{"compound": "ordered Ge0.75Si1.25C", "space_group": "Pm, no. 6", "system": "(100) in-plane biaxial strain of -1.2%", "method": "GGA-PBE", "average volume per atom [Å3/atom]": 13.6}
{"compound": "WMo2ReS8", "space_group": "Pmm2, no. 25", "method": "GFN1-xTB (tight binding)", "remark": "doubtful: it relaxed to a cell whose proportions differ from the given one's by over 8%", "average volume per atom [Å3/atom]": 17.4}
{"compound": "MoSi2-type Au2Al", "system": "P = 12 GPa", "method": "EAM (force field)", "average volume per atom [Å3/atom]": 15.8}
{"compound": "NbW3Se8", "space_group": "Imm2, no. 44", "method": "GFN1-xTB (tight binding)", "average volume per atom [Å3/atom]": 18.5}
{"compound": "In2Ga3AlN6", "space_group": "Cm, no. 8", "system": "(100) in-plane biaxial strain of -1.2%", "method": "GFN1-xTB (tight binding)", "average volume per atom [Å3/atom]": 13.9}
{"compound": "stishovite (SiO2)", "space_group": "P42/mnm", "system": "+1.2% uniaxial strain along [110]", "measured": "unstrained SiO2 (P42/mnm): volume = 7.75 Å³/atom (diffraction)", "method": "GGA-PBE", "average volume per atom [Å3/atom]": 8.1}
{"compound": "Co2Cu2Al", "space_group": "Imm2, no. 44", "system": "uniaxially strained by -0.5% along [100]", "method": "EAM (force field)", "remark": "doubtful: it relaxed to a cell whose proportions differ from the given one's by over 8%", "average volume per atom [Å3/atom]": 12.5}
{"compound": "MoCo2", "space_group": "Fd-3m, no. 227", "method": "GGA-PBEsol", "average volume per atom [Å3/atom]": 11.6}
{"compound": "In7N2P3As2", "space_group": "Cm, no. 8", "system": "(010) in-plane biaxial strain of -1.5%", "method": "GFN1-xTB (tight binding)", "average volume per atom [Å3/atom]": 23.1}
{"compound": "Al3PAs2", "space_group": "Imm2, no. 44", "method": "PET-OMat-S (machine-learned potential)", "average volume per atom [Å3/atom]": 22.6}
{"compound": "InB3N4", "space_group": "P-43m, no. 215", "method": "GFN1-xTB (tight binding)", "average volume per atom [Å3/atom]": 8.2}
{"compound": "ordered In0.875Al0.125P0.875As0.125", "space_group": "Pm, no. 6", "method": "GGA-PBEsol", "average volume per atom [Å3/atom]": 25.0}
{"compound": "Fe2IrNi", "space_group": "P4/mmm", "method": "GGA-PBE", "average volume per atom [Å3/atom]": 12.6}
{"compound": "NiPtCd2Al8", "space_group": "P2/m, no. 10", "system": "(001) in-plane biaxial strain of -0.75%", "method": "GGA-PBEsol", "average volume per atom [Å3/atom]": 17.9}
{"compound": "TaMo", "space_group": "Cmmm, no. 65", "system": "(001) in-plane biaxial strain of -0.8%", "method": "GGA-PBEsol", "average volume per atom [Å3/atom]": 16.2}
{"compound": "ZrMnAu", "space_group": "C2/m, no. 12", "system": "(010) in-plane biaxial strain of -2%", "method": "GGA-PBEsol", "average volume per atom [Å3/atom]": 17.1}